Within PBEsol, PdPtNi2GeSi (P4mm, No. 99) (uniaxially strained by -1.6% along [110]) is found to have a density of states within about 0.2 eV of the Fermi level of 0.182 states/eV per atom, an energy relative to the unstrained cell of 2.673 meV/atom and a uniaxial stress, positive in tension of -4.195 GPa.

Within mTASK, dimanganese arsenide (Mn2As) (P4/nmm, No. 129) (uniaxially strained by +3% along [100]) is found to have a density of states within about 0.2 eV of the Fermi level of 0.510 states/eV per atom, a spin polarisation near the Fermi level of -42.82 % and a largest spin moment on one atom of 4.332 μB. Measurements on unstrained Mn2As (P4/nmm) find an ordered moment of 3.5 μB (for Mn, neutron powder diffraction).